{"compound": "Ti2Mo2Au6N3", "space_group": "R-3m, #166", "method": "DFT-r2SCAN", "cell volume per atom [Å3/atom]": 14}
{"compound": "alpha-quartz-type FePO4", "space_group": "P3121, #152", "method": "DFT-r2SCAN", "K_0 [GPa]": 25, "experimental value": "bulk modulus 24.2 GPa (high-pressure neutron powder diffraction)"}
{"compound": "BaRu2Ga5", "space_group": "C2/m, #12", "method": "DFT-r2SCAN", "calculated electronic band gap [eV]": 0.0}
{"compound": "Bi16NiPtTi14O56", "space_group": "C2, #5", "method": "DFT-r2SCAN", "net spin moment [μB per atom]": 0.0}
{"compound": "CsPd4S2", "space_group": "Cmmm", "method": "DFT-r2SCAN", "calculated electronic band gap [eV]": 0.0}
{"compound": "TaMoC2", "space_group": "P63/mmc, #194", "method": "DFT-r2SCAN", "ΔH_f [eV per atom]": -0.2}
{"compound": "Ba4Al5SiAsO12", "space_group": "I-4, #82", "method": "DFT-r2SCAN", "cell volume per atom [Å3/atom]": 19}
{"compound": "Ca6Lu2O9", "space_group": "P-3m1, #164", "system": "(0001)-oriented surface", "method": "the study of adsorption in HSE06+D4 (starting from r²SCAN's structures)", "E_ads(F) from HSE06+D4 [eV]": 2.29}